Computed values

crystal  space group  system  theory  remark  result  experimental value
orthorhombic HfPN3  Amm2, orthorhombic  substitutional silicon on the phosphorus site, 1 in 6  PBEsol  -  calculated max. energy gap near EF 1.000 eV; calculated gap between the highest occupied and lowest unoccupied levels 0.000 eV  -
Hf2ZrMoO8  Amm2  neutral O vacancy (site 2 of 6), 24-atom cell  PBE0@PBE  doubtful  calculated max. energy gap near EF 2.848 eV  -
cubic VCoSi  F-43m, cubic  -  r2SCAN  -  calculated max. energy gap near EF 0.813 eV; calculated gap between the highest occupied and lowest unoccupied levels 0.813 eV  -
anatase HfO2  I41/amd  neutral O vacancy, 30-atom cell  PBE  -  calculated max. energy gap near EF 2.921 eV; calculated gap between the highest occupied and lowest unoccupied levels 1.370 eV  undoped HfO2 (monoclinic, P21/c): band gap 5.8 eV
monoclinic PbWO4  C2/c, monoclinic  -  LDA  -  calculated max. energy gap near EF 2.989 eV; calculated gap between the highest occupied and lowest unoccupied levels 2.989 eV  PbWO4 (scheelite, I41/a): band gap 3.9 eV
rhombohedral YSc2InN4  R3m, rhombohedral  substitutional magnesium on the scandium site (site 1 of 2), under -2.4% of biaxial strain in the (0001) plane, 25% Mg  PBE  -  calculated max. energy gap near EF 0.607 eV; calculated gap between the highest occupied and lowest unoccupied levels 0.000 eV  -
orthorhombic PbSn3O8  Cmmm, orthorhombic  neutral tin vacancy (site 2 of 2), 24-atom cell  B3LYP  -  calculated max. energy gap near EF 0.618 eV; calculated gap between the highest occupied and lowest unoccupied levels 0.000 eV; total magnetization of the cell 4 Bohr magnetons; highest spin magnetic moment among all atomic sites 0.563 Bohr magnetons  -
LiNbO3-type ZnSnO3  R3c  Au substituting for Zn, 1 in 8  PBEsol+U+D3  -  calculated max. energy gap near EF 0.797 eV; calculated gap between the highest occupied and lowest unoccupied levels 0.000 eV  undoped ZnSnO3 (R3c): band gap 3.4 eV
GeSiC2  P3m1  neutral C vacancy (next to 1 Ge and 3 Si), under -1% of biaxial strain in the (0001) plane, 32-atom cell  HSE06  -  calculated max. energy gap near EF 0.669 eV; calculated gap between the highest occupied and lowest unoccupied levels 0.390 eV  -
Sb2Te3  Pnma  -  PBEsol+D3(BJ)  -  calculated max. energy gap near EF 0.242 eV; calculated gap between the highest occupied and lowest unoccupied levels 0.242 eV  Sb2Te3 (R-3m): band gap 0.3 eV (300 K)
orthorhombic TlGeI3  Cmcm, orthorhombic  neutral germanium-on-iodine antisite defect (site 2 of 2), 30-atom cell  HSE06@PBE  -  calculated max. energy gap near EF 0.951 eV; calculated gap between the highest occupied and lowest unoccupied levels 0.734 eV; total magnetization of the cell 1 Bohr magnetons; highest spin magnetic moment among all atomic sites 0.094 Bohr magnetons  -
Ga2AlN3  P3m1  neutral Al-on-Ga antisite (site 1 of 4), 48-atom cell  PBEsol  -  calculated max. energy gap near EF 2.388 eV; calculated gap between the highest occupied and lowest unoccupied levels 2.388 eV  Ga2AlN3 (alloy, P63mc): band gap 4.09 eV (film, photoluminescence peak)
tetragonal HfZrGe2O8  I-4, tetragonal  -  PBE0  -  calculated max. energy gap near EF 6.686 eV; calculated gap between the highest occupied and lowest unoccupied levels 6.686 eV  -
cubic IrSb3  Im-3, cubic  substitutional ruthenium on the iridium site, 1 in 8  r2SCAN  -  calculated max. energy gap near EF 0.333 eV; calculated gap between the highest occupied and lowest unoccupied levels 0.000 eV  -
GeSi9  Cm  -  r2SCAN  -  calculated max. energy gap near EF 0.728 eV; calculated gap between the highest occupied and lowest unoccupied levels 0.728 eV  -
trigonal Ga2AlAs3  P3m1, trigonal  -  revPBE  -  calculated max. energy gap near EF 0.649 eV; calculated gap between the highest occupied and lowest unoccupied levels 0.649 eV  -
rhombohedral BaHgO2  R-3m, rhombohedral  neutral mercury-on-barium antisite defect, 28-atom cell  HSE06@PBE  -  calculated max. energy gap near EF 3.194 eV; calculated gap between the highest occupied and lowest unoccupied levels 3.194 eV  -
tetragonal Hf3ZrO8  P-4m2, tetragonal  -  PBEsol  -  calculated max. energy gap near EF 4.318 eV; calculated gap between the highest occupied and lowest unoccupied levels 4.318 eV  -
PtSe2  -  neutral selenium vacancy in a sheet, 36-atom cell  PBE  -  calculated max. energy gap near EF 0.633 eV; calculated gap between the highest occupied and lowest unoccupied levels 0.633 eV  -
trigonal W2SSe3  P3m1, trigonal  -  PBE  -  calculated max. energy gap near EF 0.823 eV; calculated gap between the highest occupied and lowest unoccupied levels 0.823 eV  -
trigonal WMoS4  P-3m1, trigonal  neutral molybdenum-on-tungsten antisite defect, 48-atom cell  HSE06@PBE  -  calculated max. energy gap near EF 1.307 eV; calculated gap between the highest occupied and lowest unoccupied levels 1.307 eV  undoped WMoS4 (alloy, P63/mmc): band gap 1.4 eV (photoluminescence at ambient conditions)
rhombohedral Al5PAs4  R3m, rhombohedral  neutral phosphorus vacancy, 40-atom cell  HSE06  -  calculated max. energy gap near EF 0.469 eV; calculated gap between the highest occupied and lowest unoccupied levels 0.000 eV  -
Tl3SbS3  R3m  neutral Tl vacancy, 28-atom cell  PBEsol  -  calculated max. energy gap near EF 1.228 eV; calculated gap between the highest occupied and lowest unoccupied levels 0.000 eV  undoped Tl3SbS3 (R3m): band gap 1.78 eV (optical spectroscopy)
trigonal HfSnSSe3  P3m1, trigonal  -  HSE06@PBE  -  calculated max. energy gap near EF 1.005 eV; calculated gap between the highest occupied and lowest unoccupied levels 1.005 eV  -
rhombohedral InAlPAs  R3m, rhombohedral  substitutional selenium on the arsenic site, 1 in 7  PBEsol  -  calculated max. energy gap near EF 1.210 eV; calculated gap between the highest occupied and lowest unoccupied levels 0.000 eV  -
α-Al2O3  -  substitutional titanium on the aluminum site, 1 in 16  LDA  -  calculated max. energy gap near EF 4.200 eV; calculated gap between the highest occupied and lowest unoccupied levels 0.000 eV  undoped Al2O3 (hR10, R-3c): band gap 8.7 eV (ceramic, >99% purity)
Ga7P4As3  R3  Zn substituting for Ga (site 1 of 3), 1 in 14  PBE+D3(BJ)  -  calculated max. energy gap near EF 1.234 eV; calculated gap between the highest occupied and lowest unoccupied levels 0.000 eV  -
cubic Na3AsSe3  P2_13, cubic  -  PBEsol0  -  calculated max. energy gap near EF 3.674 eV; calculated gap between the highest occupied and lowest unoccupied levels 3.674 eV  -
monoclinic MgZn2O3  P2_1, monoclinic  neutral zinc-on-magnesium antisite defect, 24-atom cell  HSE06@PBE  -  calculated max. energy gap near EF 3.098 eV; calculated gap between the highest occupied and lowest unoccupied levels 3.098 eV  MgZn2O3 (alloy, P63mc): band gap 3.99 eV (film, optical transmission)
trigonal HfSnSe4  P-3m1, trigonal  neutral interstitial hydrogen, 24-atom cell  PBE  -  calculated max. energy gap near EF 0.236 eV; calculated gap between the highest occupied and lowest unoccupied levels 0.000 eV  -
orthorhombic MgNiF4  Cmmm, orthorhombic  neutral magnesium vacancy, 24-atom cell  PBE  doubtful: the moment doesn't fit the electron count, so bands are partly filled on this k-mesh  calculated max. energy gap near EF 0.735 eV; calculated gap between the highest occupied and lowest unoccupied levels 0.000 eV  -
GeSiO4  Cmmm  -  PBE+D3(BJ)  -  calculated max. energy gap near EF 2.718 eV; calculated gap between the highest occupied and lowest unoccupied levels 2.718 eV  -